- Ni₂GeAs (space group P6̄m2): DFT-r2SCAN shear modulus 57 GPa, Young's modulus 152 GPa
- Y2Si2O7 (space group P21/m): r²SCAN+rVV10 shear modulus 63 GPa, Young's modulus 161 GPa; vs experiment: Y2Si2O7 (C2/m): shear modulus 65 GPa; Y2Si2O7 (beta (type C), C2/m): Young's modulus 188 GPa (ceramic, 300 K, nanoindentation)
- zinc beryllium selenide (ZnBe₃Se₄) (space group Pm): r²SCAN+rVV10 shear modulus 47 GPa, Young's modulus 116 GPa
- magnesium nickel phosphide (MgNi₂P₂) (space group I4/mmm): DFT-r2SCAN shear modulus 45 GPa, Young's modulus 123 GPa
- lithium yttrium telluride (Li₃Y₅Te₈) (space group R3̄m): r²SCAN+rVV10 shear modulus 28 GPa, Young's modulus 71 GPa
- Cs2GeF6 (space group Fm-3m): r²SCAN+rVV10 shear modulus 7 GPa, Young's modulus 20 GPa
- actinium tin germanide (AcSnGe) (space group I4₁md): DFT-r2SCAN shear modulus 20 GPa, Young's modulus 53 GPa
- Be₂GaGeSiN₅ (space group Cmc2₁): DFT-r2SCAN shear modulus 152 GPa, Young's modulus 370 GPa
- TaW₂Al intermetallic (space group P4/nmm): DFT-r2SCAN shear modulus 84 GPa, Young's modulus 223 GPa
- titanium(IV) chloride (TiCl₄) (space group P2₁/c): r²SCAN+U shear modulus 3 GPa, Young's modulus 6 GPa
- lithium barium iridium fluoride (LiBa₇Ir₈F₄₈) (space group P1): DFT-r2SCAN shear modulus 22 GPa, Young's modulus 55 GPa
- SrRh2O4 (space group Pnma): DFT-r2SCAN shear modulus 87 GPa, Young's modulus 227 GPa